1. Nb2Mo4IrPt (Pm), -1.6% uniaxial strain along [010]: PW91 average volume per atom 16.1 Å^3/atom
2. Cd₂BeS₂Se (No. 156): RPBE average volume per atom 23.9 Å^3/atom
3. 6H-silicon carbide (No. 186), biaxially strained by +2% in the (101̄0) plane: Tersoff (force field) average volume per atom 10.7 Å^3/atom [lab value: unstrained SiC (6-layer polytype, P63mc): volume = 10.36 Å³/atom (diffraction)]
4. CdHgTe₂ (cadmium mercury telluride) (No. 115), [100] axis strained uniaxially by +2%: PBEsol average volume per atom 34.6 Å^3/atom
5. Li₈TiO₆ (lithium titanium oxide) (No. 185): PET-MAD-S 1.6 (machine-learned potential) average volume per atom 9.4 Å^3/atom
6. YScAl4N6 (Cm), -1.5% biaxial strain in the (001) plane: PET-MAD-S 1.6 (machine-learned potential) average volume per atom 10.0 Å^3/atom
7. Li₂TaNbO₆ (lithium tantalum niobium oxide) (No. 146), [0001] axis strained uniaxially by +2%: PBE average volume per atom 11.0 Å^3/atom
8. GeSiC₂ (No. 156): MACE-MPA-0 (machine-learned potential) (remark: doubtful: it relaxed to a cell whose proportions differ from the given one's by over 8%) average volume per atom 11.7 Å^3/atom
9. B2 cesium iodide: CHGNet 0.3.0 (machine-learned potential) average volume per atom 51.1 Å^3/atom [lab value: volume = 47.62 Å³/atom (diffraction)]
10. PbSnSeTe (No. 6): rev-vdW-DF2 average volume per atom 31.3 Å^3/atom
11. In₇PAs₅Sb (No. 160): PBEsol average volume per atom 28.7 Å^3/atom
12. In₃GaP₄ (indium gallium phosphide) (No. 65): PBEsol average volume per atom 19.4 Å^3/atom
13. L12 GaPt₃: r2SCAN average volume per atom 15.0 Å^3/atom [lab value: GaPt3 (P4/mbm): volume = 14.76 Å³/atom (diffraction)]
14. PtPdCo2Si4 (Pm), -2% uniaxial strain along [010]: PBE average volume per atom 13.4 Å^3/atom
15. zincblende aluminum antimonide, biaxially strained by -1.2% in the (111) plane: PBE average volume per atom 29.6 Å^3/atom [lab value: unstrained AlSb (F-43m): volume = 28.86 Å³/atom (diffraction)]
16. Zn3SnTe4 (P4/mmm): PBE average volume per atom 26.3 Å^3/atom
17. YAl₂N₃ (yttrium aluminum nitride) (No. 71): PET-OMAD-S (machine-learned potential) average volume per atom 10.5 Å^3/atom
18. pyrite-type osmium disulfide (No. 205): LAK average volume per atom 15.4 Å^3/atom [lab value: volume = 14.79 Å³/atom (diffraction)]
19. GeSi3O8 (C2), -1.5% uniaxial strain along [010]: PET-MAD-S 1.6 (machine-learned potential) average volume per atom 14.2 Å^3/atom
20. pyrochlore bismuth stannate, at 1.5 GPa: SevenNet-0 (machine-learned potential) average volume per atom 13.9 Å^3/atom
21. ErMn₂AlAs (erbium manganese aluminum arsenide) (No. 107): SevenNet-0 (machine-learned potential) average volume per atom 16.5 Å^3/atom
22. MgPb intermetallic (No. 123), biaxially strained by +2.4% in the (001) plane: PBE+D3(BJ) average volume per atom 24.9 Å^3/atom
23. TaVSe₅ (tantalum vanadium selenide) (No. 107): PBE average volume per atom 37.9 Å^3/atom
24. MnFeNi6 (P4/mmm), -3% biaxial strain in the (001) plane: PBEsol average volume per atom 10.4 Å^3/atom